First-principles data

monoclinic RbCsAg3AuP2 [Cm, No. 8] | r2SCAN (remark: doubtful) | static permittivity: 12
orthorhombic Hf3ZrN4 [Pmmm, No. 47] | AM05 | density of states within about 0.2 eV of the Fermi level: 0.294 states/eV per atom
triclinic Se5S3 [P1, No. 1], at 8 GPa | GLLB-SC | calculated smallest direct gap: 1.524 eV
tetragonal Ni3Sn [I4/mmm, No. 139], -3% biaxial strain in the (110) plane | HISS | volume: 12 Å³/atom; vs experimental value: unstrained Ni3Sn (Fm-3m): volume 13.37 Å³/atom (diffraction)